Simulation summary

formula & symmetry & functional & result & experiment \\
\hline
RhAsP & P2$_{1}$/c, No. 14 & hybrid DFT (HSE06) & calculated lowest direct bandgap 0.68 eV; calculated fundamental gap including spin–orbit effects 0.54 eV & - \\
V$_{2}$O$_{3}$F & Amm2, No. 38 & hybrid DFT (HSE06) & calculated lowest direct bandgap 2.05 eV & - \\
BaGdCuFeO$_{5}$ & P4mm, No. 99 & hybrid DFT (HSE06) & calculated lowest direct bandgap 3.22 eV & - \\
FO$_3$STl & Pnma, no. 62 & hybrid DFT (HSE06) & calculated lowest direct bandgap 6.26 eV; calculated fundamental gap including spin–orbit effects 5.89 eV; calculated direct gap E$_{g}$,dir with spin-orbit coupling included 6.00 eV & - \\
alpha-AgSbS$_{2}$ & C2/c, No. 15 & hybrid DFT (HSE06) & calculated lowest direct bandgap 2.28 eV; calculated fundamental gap including spin–orbit effects 2.09 eV; calculated direct gap E$_{g}$,dir with spin-orbit coupling included 2.25 eV & band gap = 1.7 eV (miargyrite) \\
BiClF8 & P-1 & hybrid DFT (HSE06) & calculated lowest direct bandgap 4.33 eV; calculated fundamental gap including spin–orbit effects 4.36 eV; calculated direct gap E$_{g}$,dir with spin-orbit coupling included 4.36 eV & - \\
γ-CuI & F-43m, No. 216 & hybrid DFT (HSE06) & calculated lowest direct bandgap 2.72 eV; calculated fundamental gap including spin–orbit effects 2.49 eV; calculated direct gap E$_{g}$,dir with spin-orbit coupling included 2.49 eV & band gap = 3.12 eV (γ, zincblende, 0 K, direct), band gap = 3.1 eV (zincblende) \\
AcAmZr$_{2}$O$_{7}$ & Imma, No. 74 & DFT (r2SCAN) & calculated lowest direct bandgap 0.76 eV; calculated fundamental gap including spin–orbit effects 0.53 eV & - \\
LiNpICl$_{4}$ & C2/m, No. 12 & hybrid DFT (HSE06) & calculated lowest direct bandgap 2.36 eV & - \\
TeO$_{3}$ & Pnma, No. 62 & GW (G0W0 from r2SCAN) & calculated lowest direct bandgap 3.34 eV; QP renormalization factor Z$_{VBM}$ 0.75; Z(CBM) 0.79; calculated fundamental gap including spin–orbit effects 3.32 eV; calculated direct gap E$_{g}$,dir with spin-orbit coupling included 3.35 eV & TeO3 (VF3-type rhombohedral (phase I, beta-TeO3), R-3c): band gap = 3.25 eV (powder) \\
Na2AgPaBr8 & P2/m & hybrid DFT (HSE06) & calculated lowest direct bandgap 2.03 eV; calculated fundamental gap including spin–orbit effects 1.81 eV; calculated direct gap E$_{g}$,dir with spin-orbit coupling included 1.85 eV & - \\
Rb$_{2}$ZnF$_{6}$ & Fm-3m, No. 225 & hybrid DFT (HSE06) & calculated lowest direct bandgap 2.17 eV & - \\